| crystal | symmetry | case | measured | functional | remark | result |
|---|---|---|---|---|---|---|
| HfSi<sub>3</sub>C<sub>2</sub>Ge<sub>2</sub> | P3m1, trigonal | at 16 gigapascals | - | PBE | - | volume 14 Å³/atom |
| TlInSSe | R3m | - | - | SevenNet-l3i5 (machine-learned potential) | without LO-TO splitting | highest phonon wavenumber at q = 0 (without LO–TO splitting) 211 1/cm |
| Ti3InN | Pm-3m | +1.5% uniaxial strain along [110] | - | PBEsol | - | elastic strain energy 0.317 meV/atom; uniaxial stress (+ tensile, − compressive) 0.993 GPa |
| InNi<sub>2</sub>Mg | Fm-3m, cubic | at the lattice parameters of MgAg<sub>2</sub>In | - | PBE | - | mean NN distance 2.930 Å; average of the 8 shortest interatomic distances from the Ni site 2.930 Å |
| ordered Mg<sub>0.5</sub>Zn<sub>0.5</sub>PbSb<sub>2</sub> | I-4, tetragonal | - | - | PBEsol | - | calculated density 6.025 g/cm^3; mean NN distance 2.723 Å; lattice parameter a 6.453 Å; length of lattice vector c 13.12 Å; average of the 4 shortest interatomic distances from the Pb site 2.913 Å |
| boron monophosphide | P-6m2, hexagonal | - | BP (F-43m): formation enthalpy = -115 kJ/mol (give or take 0.024, from β-rhombohedral boron and white phosphorus, at 298 K, by fluorine combustion calorimetry) | LDA | doubtful: it includes the strain energy of another functional's geometry | formation energy per atom 0.0 eV per atom |
| AgMn<sub>3</sub>N | P-4m2, tetragonal | - | - | PET-OMat-S (machine-learned potential) | doubtful | formation energy per atom -0.1 eV per atom |
| V<sub>2</sub>Nb<sub>4</sub>BaO<sub>16</sub> | Amm2, orthorhombic | - | - | PBE+U | - | maximum atom-resolved spin moment 0.000 Bohr magnetons |
| ordered Mg<sub>2</sub>Ge<sub>0.5</sub>Si<sub>0.5</sub>O<sub>4</sub> | P3m1, trigonal | - | - | HSE06@PBE | - | calculated E<sub>g</sub> 5.8 eV |
| ScAuF<sub>4</sub> | R-3m, rhombohedral | - | - | PBE | - | lowest zone-center optical phonon frequency (negative if imaginary) 70.41 1/cm |
| NiCoF<sub>4</sub> | Cmmm, orthorhombic | - | - | LDA+U | - | magnetic moment 0.2 μ_B/atom |
| C15 Co<sub>2</sub>Hf | - | - | - | PBE | - | maximum atom-resolved spin moment 0.751 Bohr magnetons |
| wurtzite magnesium monoxide | P6<sub>3</sub>mc, hexagonal | - | MgO (Fm-3m): volume = 9.34 Å³/atom (diffraction) | PBEsol | - | volume 12 Å³/atom |
| FeMnSe<sub>2</sub> | P-4m2, tetragonal | -1.2% (001) biaxial strain | - | rev-vdW-DF2 | - | magnetic moment 0.8 μ_B/atom |
| FeAgBaF<sub>6</sub> | P-31c, trigonal | - | - | PBE+U | - | formation energy per atom -2.9 eV per atom |
| tantalum(IV) oxide | Fm-3m, cubic | at 6 gigapascals | - | PW91 | - | density of states within about 0.2 eV of the Fermi energy 1.355 states/eV per atom; average v<sub>F</sub> 1.896 10⁵ m/s |
| RuCo2NiSi8 | C2/m | - | - | SevenNet-0 (machine-learned potential) | - | bulk modulus 150 GPa |
| FeSi-type ruthenium monosilicide | P2<sub>1</sub>3, cubic | +3.6% (001) biaxial strain | - | LDA | - | elastic strain energy 29.90 meV/atom; average of the two in-plane principal stresses (tension taken as positive) 9.993 GPa |
| Ir<sub>6</sub>Gd<sub>6</sub>As<sub>17</sub> | I-43m, cubic | - | - | PBE+U | - | maximum atom-resolved spin moment 6.900 Bohr magnetons |
| SnNiAg<sub>2</sub> | Pm, monoclinic | - | - | PBEsol | - | d<sub>min</sub>(Sn–first shell) 2.618 Å; d<sub>max</sub> from Sn to its first coordination shell 3.039 Å |
| HfGeO4 | Cmmm | - | - | PBE | - | static ε<sub>r</sub> 22 |
| MgSn5O6 | Cm | at 5 GPa | - | MACE-MPA-0+D3(BJ) (machine-learned potential) | - | volume 16 Å³/atom |
| NiZnInSn | P3m1 | - | - | SevenNet-0 (machine-learned potential) | without LO-TO splitting | highest phonon wavenumber at q = 0 (without LO–TO splitting) 236 1/cm |
| AlPd<sub>3</sub>Ti<sub>2</sub>I<sub>2</sub> | I-4m2, tetragonal | - | - | LDA | - | calculated E<sub>g</sub> 0.0 eV |